| formula | space group | case | experiment | functional | remark | volume [Å³/atom] |
|---|---|---|---|---|---|---|
| GeSi2 | I41/amd | at 1.5 GPa | - | Tersoff (force field) | - | 20.5 |
| ScZrRhCu | F-43m | at 12 gigapascals | - | HSE06 | - | 16.0 |
| Mg2Zn3S4Se | R3m | - | - | PBEsol | - | 21.1 |
| Ba2HfS4 | I4/mmm | -0.75% equibiaxial strain in (001) | - | LDA | - | 25.7 |
| Zr2Ti2PbSb | I4mm | - | - | PET-OMAD-S (machine-learned potential) | - | 20.5 |
| LaTa2Ru3 | P4/mmm | - | - | PBEsol | - | 17.5 |
| Ga2Se2Te | I4_1md | -3% equibiaxial strain in (110) | unstrained Ga2Se2Te (I41md): volume 28.26 Å³/atom (diffraction) | r2SCAN | - | 28.1 |
| Cu2In4SbPS4 | C222 | - | - | PET-OMat-S (machine-learned potential) | - | 24.7 |
| Sr2Mg2Pt2Si3Ge | C2 | - | - | WC | - | 19.5 |
| WPt2Cu | P4/mmm | - | - | SevenNet-l3i5 (machine-learned potential) | doubtful: it relaxed to a cell whose proportions differ from the given one's by over 8% | 14.8 |
| SnTaNbO6 | Cm | -0.5% biaxial strain in the (001) plane | - | r2SCAN | - | 14.8 |
| CdS | P6_3mc | at 1.5 gigapascals | CdS (F-43m) at ambient pressure: volume 24.81 Å³/atom (diffraction) | SevenNet-l3i5 (machine-learned potential) | - | 25.5 |
| Pt | - | under uniaxial strain of +2% in the [001] direction | unstrained Pt (Fm-3m): volume 15.09 Å³/atom (diffraction) | HSE06 | - | 15.2 |
| BaSr2MgTe4 | P2/m | - | - | MACE-MPA-0 (machine-learned potential) | - | 36.8 |
| TeSe3O | P1 | +1% equibiaxial strain in (010) | - | r2SCAN+D3(BJ)-ATM | - | 26.4 |
| GaAl3SbAs3 | R3m | under uniaxial strain of -1.2% in the [1-100] direction | - | HSE06 | - | 24.2 |
| Ru3Rh | Pmm2 | - | - | BLYP | - | 14.6 |
| Ge3Sn6C | R3m | at 6 gigapascals | - | r2SCAN+SOC | - | 25.2 |
| CsBeP | P4/nmm | - | - | SCAN+rVV10 | - | 23.4 |
| wurtzite AlP | - | - | - | r2SCAN | - | 20.6 |
| PbB2ZrSO5 | P1 | - | - | LDA | - | 13.3 |
| RuO4 | C2/c | at 6 gigapascals | - | HSE06+D3 | - | 12.6 |
| Ag2Zn3 | P-3m1 | - | - | r2SCAN+SOC | - | 17.2 |
| MgZrNi2 | Immm | - | - | r2SCAN | - | 15.0 |